{"compound": "Y6Zn3AlGa2", "space_group": "Immm", "system": "+1.2% uniaxial strain along [001]", "method": "r²SCAN", "remark": "without LO-TO splitting", "highest zone-center phonon frequency [cm⁻¹]": 259}
{"compound": "Sn2F3Br", "space_group": "Cmcm", "method": "r²SCAN", "remark": "without LO-TO splitting", "highest zone-center phonon frequency [cm⁻¹]": 418}
{"compound": "PtV2Si2", "space_group": "P4/mbm, #127", "method": "GGA-PBEsol", "remark": "without LO-TO splitting", "highest zone-center phonon frequency [cm⁻¹]": 523}
{"compound": "TiNb5W2Al4", "space_group": "I4mm, #107", "system": "shear strain of +2.4% between the [110] and [001] directions", "method": "MACE-MPA-0 (machine-learned potential)", "remark": "doubtful: the cells may differ in a second way, such as a distortion that only some of them made, so their differences needn't come from the stated change; without LO-TO splitting", "highest zone-center phonon frequency [cm⁻¹]": 311}
{"compound": "Ta3Ru4Cu", "space_group": "Pmmm, #47", "system": "uniaxial strain ∥ [001]: +4.5%, transverse dimensions constant", "method": "GGA-PBEsol", "remark": "without LO-TO splitting", "highest zone-center phonon frequency [cm⁻¹]": 219}
{"compound": "Cd2HgS2Te", "space_group": "I-4m2, #119", "method": "LDA", "remark": "without LO-TO splitting", "highest zone-center phonon frequency [cm⁻¹]": 268}
{"compound": "Y2In3Ga3As8", "space_group": "P3m1, #156", "method": "PET-OMat-S (machine-learned potential)", "remark": "without LO-TO splitting", "highest zone-center phonon frequency [cm⁻¹]": 248}
{"compound": "SrAuCuGe2", "space_group": "I-4m2, #119", "system": "(001) plane strained biaxially by +2.25%", "method": "HSE12", "remark": "without LO-TO splitting", "highest zone-center phonon frequency [cm⁻¹]": 224}
{"compound": "NiPd3In2", "space_group": "P-3m1", "system": "on the lattice of NiCu3In2", "method": "GGA-PBEsol", "remark": "without LO-TO splitting", "highest zone-center phonon frequency [cm⁻¹]": 249}
{"compound": "AgAuZnGeTe4", "space_group": "I-4, #82", "method": "LDA", "remark": "without LO-TO splitting", "highest zone-center phonon frequency [cm⁻¹]": 215}
{"compound": "hexagonal CrSi2", "method": "PET-OMAD-S (machine-learned potential)", "remark": "without LO-TO splitting", "highest zone-center phonon frequency [cm⁻¹]": 468, "measured": "highest zone-centre phonon = 456 cm⁻¹ (the highest Raman-active mode, at 295 K, by Raman spectroscopy, on a single crystal)"}
{"compound": "KNaGe2H6", "space_group": "Pm", "method": "GGA-PBEsol", "remark": "without LO-TO splitting", "highest zone-center phonon frequency [cm⁻¹]": 1714}
{"compound": "MgCd3S4", "space_group": "C2/m", "system": "on the lattice of MgCd3Se4", "method": "r²SCAN", "remark": "without LO-TO splitting", "highest zone-center phonon frequency [cm⁻¹]": 251}
{"compound": "Ti5Ru3", "space_group": "P4/mmm, #123", "method": "r²SCAN", "remark": "without LO-TO splitting", "highest zone-center phonon frequency [cm⁻¹]": 345}
{"compound": "LaAlSi2", "space_group": "P-3m1, #164", "method": "r²SCAN", "remark": "without LO-TO splitting", "highest zone-center phonon frequency [cm⁻¹]": 379}
{"compound": "VRu2Zn", "space_group": "P4/mmm", "system": "at 12 GPa", "method": "r²SCAN", "remark": "without LO-TO splitting", "highest zone-center phonon frequency [cm⁻¹]": 292}
{"compound": "BeTe", "space_group": "P42/mnm, #136", "system": "-2% uniaxial deformation along [110]", "method": "r²SCAN", "remark": "without LO-TO splitting", "highest zone-center phonon frequency [cm⁻¹]": 505, "measured": "BeTe (F-43m): highest zone-centre phonon = 461 cm⁻¹ (film, Raman scattering)"}
{"compound": "InGa2N2As", "space_group": "P3m1, #156", "system": "under 10 GPa", "method": "r²SCAN", "remark": "without LO-TO splitting", "highest zone-center phonon frequency [cm⁻¹]": 691}
{"compound": "SrThCl6", "space_group": "R-3", "method": "r²SCAN", "remark": "without LO-TO splitting", "highest zone-center phonon frequency [cm⁻¹]": 302}
{"compound": "Ta2Si", "space_group": "I4/mcm", "system": "-3% biaxial strain in the (001) plane", "method": "GGA-PBEsol", "remark": "without LO-TO splitting", "highest zone-center phonon frequency [cm⁻¹]": 449}
{"compound": "LiYBr4", "space_group": "C2/m, #12", "method": "rVV10", "remark": "without LO-TO splitting", "highest zone-center phonon frequency [cm⁻¹]": 256}
{"compound": "Ta2PdSi2", "space_group": "Immm, #71", "system": "with the lattice vectors of Zr2PdSi2", "method": "PET-OMat-S (machine-learned potential)", "remark": "without LO-TO splitting", "highest zone-center phonon frequency [cm⁻¹]": 442}
{"compound": "YRu2Ge2", "space_group": "I4/mmm, #139", "system": "with the lattice vectors of CaRu2Ge2", "method": "r²SCAN", "remark": "without LO-TO splitting", "highest zone-center phonon frequency [cm⁻¹]": 286}
{"compound": "PbZnSe2", "space_group": "Pmn21, #31", "method": "PET-OMAD-S (machine-learned potential)", "remark": "without LO-TO splitting", "highest zone-center phonon frequency [cm⁻¹]": 223}